{"compound": "Ta4As3P", "space_group": "C2, monoclinic", "method": "PET-OMAD-S (machine-learned potential)", "isotropic aggregate V_S [km/s]": 2.793, "Debye temperature from elastic constants [K]": 362.7}
{"compound": "GaAl2As3", "space_group": "P3m1, trigonal", "method": "PBEsol", "isotropic aggregate V_S [km/s]": 3.103, "Debye temperature from elastic constants [K]": 361.8}
{"compound": "Li2MgAg3", "space_group": "P-3m1, trigonal", "method": "PET-OMAD-S (machine-learned potential)", "isotropic aggregate V_S [km/s]": 1.623, "Debye temperature from elastic constants [K]": 215.8}
{"compound": "Cu2AlGaSe4", "space_group": "I-4", "method": "PBEsol", "isotropic aggregate V_S [km/s]": 2.400, "Debye temperature from elastic constants [K]": 287.9}
{"compound": "YScTa2O8", "space_group": "P2", "method": "PBEsol", "isotropic aggregate V_S [km/s]": 2.642, "Debye temperature from elastic constants [K]": 384.7}
{"compound": "Ca4TeSe3", "space_group": "Pm-3m, cubic", "method": "PBEsol", "isotropic aggregate V_S [km/s]": 2.796, "Debye temperature from elastic constants [K]": 307.9}
{"compound": "Li8Se3S", "space_group": "Pm-3m, cubic", "method": "PET-OMat-S (machine-learned potential)", "isotropic aggregate V_S [km/s]": 3.118, "Debye temperature from elastic constants [K]": 395.6}
{"compound": "CuPd3", "space_group": "Pm-3m", "method": "MEAM (force field)", "isotropic aggregate V_S [km/s]": 2.092, "Debye temperature from elastic constants [K]": 292.9}
{"compound": "Nb2MoB6", "space_group": "R-3m, rhombohedral", "method": "PET-OMAD-S (machine-learned potential)", "isotropic aggregate V_S [km/s]": 4.944, "Debye temperature from elastic constants [K]": 784.8}
{"compound": "cubic GaAs", "system": "under uniaxial strain of +2.4% in the [110] direction", "lab value": "unstrained GaAs (F-43m): transverse speed of sound 3.35 km/s (single crystal, 300 K, piezoelectrically active shear mode); unstrained GaAs (cubic, F-43m): Debye temperature 344 K", "method": "PBEsol", "isotropic aggregate V_S [km/s]": 2.844, "Debye temperature from elastic constants [K]": 330.0}
{"compound": "Co3OsAl4", "space_group": "Im-3m, cubic", "method": "PET-OMAD-S (machine-learned potential)", "isotropic aggregate V_S [km/s]": 3.862, "Debye temperature from elastic constants [K]": 558.5}
{"compound": "alpha-GeTe", "space_group": "R3m, rhombohedral", "system": "under uniaxial strain of -2% in the [1-100] direction", "lab value": "unstrained GeTe (rhombohedral, R3m): transverse speed of sound 1.959 km/s (ceramic, 300 K, ultrasonic flaw detector); unstrained GeTe (trigonal, distorted NaCl, R3m): Debye temperature 205 K (calorimetric, three-dimensional Debye fit, 50 K to room temperature)", "method": "PBEsol", "isotropic aggregate V_S [km/s]": 2.302, "Debye temperature from elastic constants [K]": 255.4}
{"compound": "macedonite (PbTiO3)", "system": "-2% (001) biaxial strain", "lab value": "unstrained PbTiO3 (P4mm): Debye temperature 337 K (polycrystal, calorimetric, specific heat)", "method": "PBEsol", "isotropic aggregate V_S [km/s]": 2.305, "Debye temperature from elastic constants [K]": 324.2}
{"compound": "wurtzite AlSb", "space_group": "P63mc", "lab value": "AlSb (F-43m): transverse speed of sound 2.84 km/s; AlSb (zincblende, F-43m): Debye temperature 292 K (300 K)", "method": "PBEsol", "isotropic aggregate V_S [km/s]": 2.593, "Debye temperature from elastic constants [K]": 279.4}
{"compound": "diamond-cubic Ge", "space_group": "Fd-3m", "system": "+1.5% biaxial strain in the (001) plane", "lab value": "unstrained Ge (Fd-3m): transverse speed of sound 3.1 km/s (293 K), Debye temperature 360 K (approximate value)", "method": "PBEsol", "isotropic aggregate V_S [km/s]": 2.990, "Debye temperature from elastic constants [K]": 344.6}
{"compound": "GaBP2", "space_group": "P-4m2", "method": "optB88-vdW", "isotropic aggregate V_S [km/s]": 4.696, "Debye temperature from elastic constants [K]": 613.2}
{"compound": "CsK3Cl4", "space_group": "Pm-3m, cubic", "method": "PET-OMAD-S (machine-learned potential)", "isotropic aggregate V_S [km/s]": 1.900, "Debye temperature from elastic constants [K]": 195.0}
{"compound": "BeZnSeTe", "space_group": "P3m1", "system": "-1% biaxial strain in the (0001) plane", "method": "PBEsol", "isotropic aggregate V_S [km/s]": 2.537, "Debye temperature from elastic constants [K]": 301.3}
{"compound": "MgZnSe2", "space_group": "P-4m2, tetragonal", "method": "PET-OMAD-S (machine-learned potential)", "isotropic aggregate V_S [km/s]": 2.124, "Debye temperature from elastic constants [K]": 245.4}
{"compound": "cristobalite-type BPO4", "system": "+0.5% (001) biaxial strain", "method": "PBEsol", "isotropic aggregate V_S [km/s]": 4.660, "Debye temperature from elastic constants [K]": 688.1}
{"compound": "Na2LiCo3O6", "space_group": "C2/m, monoclinic", "method": "PBEsol", "isotropic aggregate V_S [km/s]": 4.243, "Debye temperature from elastic constants [K]": 677.3}
{"compound": "FeSeS", "space_group": "P2/m, monoclinic", "system": "1/1 superlattice", "method": "PBEsol", "isotropic aggregate V_S [km/s]": 4.225, "Debye temperature from elastic constants [K]": 567.6}
{"compound": "KH", "space_group": "Fm-3m", "method": "LDA", "isotropic aggregate V_S [km/s]": 2.791, "Debye temperature from elastic constants [K]": 337.7}
{"compound": "Ba2Mg4SbAs3", "space_group": "Cm, monoclinic", "method": "PBEsol", "isotropic aggregate V_S [km/s]": 2.722, "Debye temperature from elastic constants [K]": 296.3}